Simulation summary

crystal & symmetry & case & lab value & theory & remark & result \\
\hline
SrRuFeGe₂ & I4̄m2, No. 119 & - & - & r2SCAN meta-GGA & - & cell parameter a 4.062 Å; lattice parameter c 11.36 Å; density ρ 6.905 g/cm³; average distance from each atom to its closest neighbor 2.608 Å; closest atom–atom distance 2.454 Å \\
1T-palladium diselenide & - & Pt_Pd, substituted fraction x = 1/9 & - & SCAN+rVV10 & - & ΔE_sub -0.5 eV \\
Rh₃Co₇ (010) & Amm2, No. 38 & slab thickness = 12.8 Å & - & DFT (PBEsol) & - & specific surface energy 2.7 J/m^2 \\
InGaPSb (100) & Pmm2, No. 25 & slab thickness = 14.7 Å & - & SOGGA & doubtful: it includes the strain energy of another functional's geometry & specific surface energy 0.4 J/m^2 \\
NaHgPS4 & I-4 & - & - & DFT (PBEsol) & - & frequency of the lowest Γ-point optical mode (negative values denote imaginary frequencies) 10.18 cm⁻¹ \\
potassium cyanide (010) & Cc, No. 9 & slab thickness = 6.5 Å & - & DFT-LDA & doubtful: it includes the strain energy of another functional's geometry & specific surface energy 0.3 J/m^2 \\
LaCoPdSb₂ & Cmme, No. 67 & Fe_Co, substituted fraction x = 1/6 & - & PET-OMat-S (machine-learned potential) & - & ΔE_sub 0.6 eV \\
M-yttrium tantalate & - & - & b = 10.922 Å (powder X-ray diffraction, on the paper's own axes) & HSE06 hybrid DFT & - & cell parameter a 6.966 Å; b-axis lattice constant 10.96 Å; lattice parameter c 5.048 Å \\
Zr2Si & P-62m & (10-10) surface, 12.7 Å film & bulk Zr2Si (tetragonal, I4/mcm): band gap 0 eV (metallic, no gap) & r2SCAN meta-GGA & - & calculated electronic band gap 0.0 eV \\
lithium hydrogen selenide & Ama2, No. 40 & - & - & DFT (PBEsol) & doubtful & cell parameter a 6.384 Å; b-axis lattice constant 5.939 Å; lattice parameter c 5.585 Å \\
Ca8Mg2Rh & C2/m & - & - & PET-MAD-S 1.6 (machine-learned potential) & - & volume per atom 34 A^3/atom \\
WCr2 & P63/mmc & (10-10) surface, 8.2 Å film & - & HSE06 hybrid DFT & - & work function 4.6 eV \\
Ti₄In₅AgAl₆ & Fmmm, No. 69 & - & - & DFT (PBEsol) & - & volume per atom 17 A^3/atom \\
Fr3OI & P63/mmc & N substituting for O, 1 in 6 & - & DFT (PBEsol) & - & net spin magnetic moment per cell 0.999 μ_B; largest local spin magnetic moment μ_spin 0.588 μ_B \\
LaPt₄CuGa₂ (112̄0) & R3̄m, No. 166 & slab thickness = 10.6 Å & - & HSE06 hybrid DFT & doubtful: it includes the strain energy of another functional's geometry & specific surface energy 1.3 J/m^2 \\
Pd₂Te (001) & I4/mmm, No. 139 & slab thickness = 16.5 Å & - & rev-vdW-DF2 & doubtful: it includes the strain energy of another functional's geometry & specific surface energy 1.4 J/m^2 \\
Mg₅In & Cmmm, No. 65 & v_Mg⁰ (site 3 of 3), 36 atoms per supercell & - & r2SCAN meta-GGA & - & DOS near EF (about ±0.4 eV) 0.417 states/eV per atom \\
CdTiTeO6 & P312 & (11-20) surface, 5.2 Å film & - & r²SCAN+D3(BJ)-ATM & - & conduction band minimum below the vacuum level 5.4 eV \\
gamma′-TaCo₃ & - & Cu_Co, substituted fraction x = 1/24 & - & DFT (PBEsol) & - & ΔE_sub 0.5 eV \\
RhPt₂Zn₄ & I4/mmm, No. 139 & v_Zn⁰, 28 atoms per supercell & - & r2SCAN meta-GGA & - & mean radial displacement of the defect's first coordination shell (positive outward) -0.034 Å; greatest distance moved by any host atom 0.063 Å \\
Zn5Se2Te3 & Imm2 & (100) surface, 8.3 Å film & - & rMS-RPBEl & - & calculated electronic band gap 2.1 eV \\
Au2ZnAt4 & I-42m & (101) surface, 5.7 Å film & - & HSEsol & - & calculated direct band gap 3.093 eV \\
TiMoSSe3 & P-6m2 & V substituting for Ti, 1 in 6 & - & r²SCAN+D3(BJ) & - & DOS near EF (about ±0.4 eV) 0.294 states/eV per atom; DOS spin polarization near EF 22.79 %; net spin magnetic moment per cell 1.194 μ_B; largest local spin magnetic moment μ_spin 1.002 μ_B \\
americium oxychloride (100) & P4/nmm, No. 129 & slab thickness = 7.9 Å & - & r2SCAN meta-GGA & - & magnetic moment per atom 2.0 Bohr magnetons per atom \\
FeCoNiAl & F-43m & neutral Al-on-Ni antisite, 32-atom cell & - & rMS-RPBEl & - & DOS near EF (about ±0.4 eV) 0.720 states/eV per atom; DOS spin polarization near EF -56.76 %; net spin magnetic moment per cell 39.16 μ_B; largest local spin magnetic moment μ_spin 2.971 μ_B \\
SrAg₄Ge₂ & P2/m, No. 10 & - & - & BLYP & - & DOS near EF (about ±0.4 eV) 0.323 states/eV per atom \\
In₈Sn₃ (110) & C2/m, No. 12 & slab thickness = 8.7 Å & - & DFT (PBEsol) & - & work function 3.9 eV \\
SrGa₆ & P4/mmm, No. 123 & Hᵢ⁰, 28 atoms per supercell & - & r2SCAN meta-GGA & - & DOS near EF (about ±0.4 eV) 0.283 states/eV per atom \\
indium tantalate & Cmmm, No. 65 & v_Ta⁰, vs. pure elements, 24 atoms/cell & - & DFT (PBEsol) & - & defect formation energy 17.5 eV \\
KGdTe₄ (100) & P4/nbm, No. 125 & slab thickness = 6.7 Å & - & PBEsol+SOC & - & magnetic moment per atom 1.2 Bohr magnetons per atom \\
Hf2TeS3Cl4 & Cm & - & - & r²SCAN+D3(BJ) & - & average S nearest-neighbor distance 2.169 Å; average Te nearest-neighbor distance 2.387 Å \\
UPdIn & P-62m & (10-10) surface, 6.2 Å film & - & DFT (PBEsol) & - & work function 3.2 eV \\